Computed values

Crystal  Symmetry  Functional  Result  expt.
GdYbLuO4  Cmc21  r2SCAN  V/N 14 Å³ per atom  -
cesium chromium tribromide (CsCrBr3)  Cmcm, #63  r²SCAN+rVV10 fit to orders, Monte Carlo  T_N from exchange constants fitted to spin-configuration energies 65 K  -
CaPd2Al3 intermetallic  P6/mmm, #191  PBE  V/N 18 Å³ per atom  volume = 17.88 Å³/atom (293 K, diffraction)
Ti4Re3Cu intermetallic  Im-3m, #229  r2SCAN  volumetric mass density 11.44 g/cm³; cohesive energy per atom 6.02 eV/atom; electronic density of states at the Fermi level N(EF) 0.84 per eV per atom  -
hafnium manganese cobalt boride (HfMnCo2B)  P4/mbm, #127  r2SCAN  net spin moment 0.0 μ_B/atom  -
KOH·4H2O  Cm, #8  r²SCAN+rVV10  net spin moment 0.0 μ_B/atom  -
manganese molybdenum iodide (MnMoI6)  P312, #149  r²SCAN+U+rVV10  V/N 35 Å³ per atom  -
cesium calcium cadmium selenide (Cs4CaCdSe4)  I222, #23  r²SCAN+rVV10  E_f -1.5 eV/atom  -